Computed values

ilmenite-type NaNbO3 (space group R-3) by r2SCAN -> mean atomic volume 13 Å³ per atom [measured: volume 12.83 Å³/atom (diffraction)]
K3BaHf2W2O12 (space group P-4m2) by r2SCAN -> density 7.39 g/cm^3, E_compound − E_competing phases 19 meV atom⁻¹, cohesive energy (E_coh) 6.25 eV atom⁻¹, DOS at EF 0.18 per eV per atom
B₃BiC₃PdSc₂(0001) (space group P6̄) by r2SCAN -> surface energy γ 1.5 J m⁻²
calcium magnesium cobalt hydride (CaMgCoH₆) (space group P4/nmm) by r2SCAN, from the optical spectrum -> Drude plasma frequency 2.05 eV